DFT results

## ZrSi2 (Cmcm)
r²SCAN-L results
mean density of states in a window of roughly ±0.2 eV centred on E<sub>F</sub>: 0.248 states/eV per atom

## Au1 Na2 O4 P1 (I-42m, tetragonal), on the lattice of Na2AgPO4
HSE06 hybrid DFT results
theoretical minimum vertical band gap: 3.022 eV

## Mg5Gd (P2/m)
r2SCAN meta-GGA results
remark: doubtful: it relaxed to a cell whose proportions differ from the given one's by over 8%
magnetic moment: 1.34 Bohr magnetons per atom

## Ge2 Mg1 (R-3m, rhombohedral), on the lattice of MgSi2
r2SCAN meta-GGA results
mean density of states in a window of roughly ±0.2 eV centred on E<sub>F</sub>: 0.228 states/eV per atom
⟨v<sub>F</sub>⟩: 7.878 10⁵ m/s

## Hf1 P2 Sc1 Ti2 (I4mm, tetragonal)
r2SCAN meta-GGA results
density: 6.488 g/cm³
average nearest-neighbour interatomic distance: 2.645 angstrom
lattice constant a: 3.689 angstrom
unit cell dimension c: 14.34 angstrom
average Hf-site bond length (5 nearest neighbors): 2.706 angstrom

## A15 elemental iron, -1.2% biaxial strain in the (001) plane
GGA-PBEsol results
mean density of states in a window of roughly ±0.2 eV centred on E<sub>F</sub>: 1.233 states/eV per atom
spin polarisation near the Fermi level: 60.21 %
largest on-site spin moment: 2.109 μ_B
strain energy per atom: 5.200 meV atom⁻¹
mean in-plane normal stress in the tension-positive convention: -6.392 GPa
lab value: unstrained Fe (γ, Fm-3m): ordered moment = 0.7 μB (for Fe, neutron diffraction)

## InAuNiSn (P3m1)
GGA-PBEsol results
elastic tensor component C<sub>13</sub>: 82.68 GPa
elastic tensor component C<sub>33</sub>: 195.0 GPa
elastic tensor component C<sub>44</sub>: 52.34 GPa
direction-averaged Drude plasma frequency: 6.947 eV
intraband plasma frequency ω<sub>p</sub> (E ∥ ab): 7.724 eV
ħω_p,c: 5.046 eV

## Mo2 Se2 Te4 W1 (P-6m2, hexagonal), -3% biaxial strain in the (0001) plane
rVV10 results
average volume per atom: 24.3 Å³ per atom

## MgPd2Ga (P4/mmm)
HISS results
remark: doubtful: it relaxed to a cell whose proportions differ from the given one's by over 8%
elastic tensor component C<sub>13</sub>: 115.8 GPa
elastic tensor component C<sub>33</sub>: 168.7 GPa
elastic tensor component C<sub>44</sub>: 59.09 GPa
ν<sub>H</sub>: 0.365
polycrystalline P-wave velocity: 4.643 km s⁻¹
polycrystalline shear wave velocity: 2.143 km s⁻¹

## ordered AgAlSTe<sub>0.5</sub>Se<sub>0.5</sub> (P1, triclinic)
r2SCAN meta-GGA results
lowest zone-center optical phonon frequency (negative if imaginary): 32.54 1/cm
relative permittivity ε<sub>r</sub> (electronic contribution, averaged over directions): 6.090
n<sub>avg</sub> (long-wavelength limit, mean over directions): 2.468

## Ni1 Pt3 Ta6 (Amm2, orthorhombic), +1.5% biaxial strain in the (100) plane
EAM (force field) results
remark: without LO-TO splitting
highest-frequency Γ mode without LO–TO splitting: 175 1/cm

## ordered CdSn<sub>0.5</sub>Si<sub>0.5</sub>P<sub>2</sub> (I-4, tetragonal), +2.4% biaxial strain in the (110) plane, other dimensions held
HSE06 hybrid DFT results
theoretical E<sub>g</sub>: 1.65 eV

## Au2 Ba1 Sn1 Te4 (I222, orthorhombic)
r2SCAN meta-GGA results
remark: without LO-TO splitting
highest-frequency Γ mode without LO–TO splitting: 184 1/cm

## Ba2 Ge1 Zn1 (Fm-3m, cubic), on the lattice of Ba2ZnSn
MS2 results
mean density of states in a window of roughly ±0.2 eV centred on E<sub>F</sub>: 0.118 states/eV per atom

## As2 Ba3 Br3 P1 Sr3 (Cm, monoclinic)
PET-MAD-S 1.6 (machine-learned potential) results
polycrystalline shear wave velocity: 2.002 km s⁻¹
Θ<sub>D</sub> (elastic): 201.3 K

## TiAlN2 (I41/amd)
GGA-PBEsol results
remark: without LO-TO splitting
highest-frequency Γ mode without LO–TO splitting: 654 1/cm

## ordered Ga<sub>0.5</sub>Al<sub>0.5</sub>N (P4/mmm, tetragonal), +1.5% uniaxial strain along [100]
GLLB-SC results
theoretical minimum vertical band gap: 3.182 eV

## ordered Mg<sub>0.5</sub>Hg<sub>0.5</sub>O (C2/c, monoclinic)
SevenNet-0 (machine-learned potential) results
bulk elastic modulus: 82 GPa

## Cd6 S5 Se1 (P-3m1, trigonal)
r²SCAN+SOC results
formation energy per atom: -0.73 eV atom⁻¹

## ordered MgSe<sub>0.25</sub>Te<sub>0.75</sub> (P-4m2, tetragonal)
r2SCAN meta-GGA results
remark: without LO-TO splitting
highest-frequency Γ mode without LO–TO splitting: 296 1/cm

## SnP (C2/m)
r²SCAN+rVV10 results
theoretical E<sub>g</sub>: 0.45 eV

## C2 N2 Ti3 V1 (P4mm, tetragonal)
MS1 results
remark: doubtful: it includes the strain energy of another functional's geometry
formation energy per atom: -1.22 eV atom⁻¹

## europium dicarbide (I4/mmm, tetragonal)
r2SCAN meta-GGA results
remark: without LO-TO splitting
highest-frequency Γ mode without LO–TO splitting: 1802 1/cm
lab value: EuC2 (C2/c): highest zone-centre phonon = 1837 cm⁻¹ (powder, Raman)

## Ba2 Cu1 Mo1 N1 (P4/mmm, tetragonal)
HSE06 hybrid DFT results
remark: doubtful: it includes the strain energy of another functional's geometry
formation energy per atom: -0.01 eV atom⁻¹